Formula  Space group  System  measured  Functional  Remark  Formation energy from the elements [eV/atom]
ScAlGe  P4/nmm  -  -  r²SCAN  -  -0.6
Cr3N2  R-3c  -  -  r²SCAN  -  -0.3
HfTiZr6Pd4  I4mm  -  -  LDA  doubtful: it includes the strain energy of another functional's geometry  -0.5
caesium manganese bromide (CsMnBr3)  P63/mmc  -  -  SOGGA  not the ground state  -1.3
CsCl-type iron monosilicide  -  -  FeSi (P213): formation enthalpy = -80.3 kJ/mol (298 K)  r2SCAN+rVV10  doubtful: it includes the strain energy of another functional's geometry  -0.3
MoCuAl2  P4/mmm  -  -  HSE  -  -0.3
Mg2CdSe3  C2/m  -  -  r²SCAN  -  -1.2
Ta2MoZnGa  Pmc21  -  -  GGA-PBEsol  -  -0.1
rutile germanium(IV) oxide  P42/mnm  -  formation enthalpy = -580.1 kJ/mol (298.15 K)  LDA  doubtful: it includes the strain energy of another functional's geometry  -2.0
Hf4TaN4  I4/m  -  -  HSE  doubtful: it includes the strain energy of another functional's geometry  -1.5
Ti3InN  C2/m  -  -  MACE-MPA-0 (machine-learned potential)  -  -0.9
RbTlIn2Cl4  P2/m  -  -  optB88-vdW  -  -1.4
Sr5CaO6  C2/m  -  -  r²SCAN  -  -3.0
Bi5Sb7  Cm  -  -  HSE  doubtful: it includes the strain energy of another functional's geometry  0.0
TlCuS  P4/nmm  two-dimensional crystal, 1L  -  LDA  -  -0.3
Zr3Rh2PdAl3  P-62m  -  -  MACE-MPA-0 (machine-learned potential)  -  -0.8
Al2B4SbAs5  Cm  -  -  r²SCAN  -  0.0
InGa4AlAs6  P3  -  -  GGA-PBEsol  -  -0.3
Cs2KRbTe6  Cm  -  -  HSE  -  -0.8
blue gold (AuIn2)  -  -  formation enthalpy = -18 kcal/mol (298.15 K)  PET-OMat-S (machine-learned potential)  -  -0.3
Ti8In2C3N3  P-3m1  -  -  LDA  doubtful: it includes the strain energy of another functional's geometry  -1.3
KMgZn3Bi3  R3m  -  -  PET-OMat-S (machine-learned potential)  -  -0.1
LaScNiP2  P63mc  -  -  r²SCAN  -  -1.5
PdAg2F5  C2/c  -  -  GGA-PBEsol  -  -1.1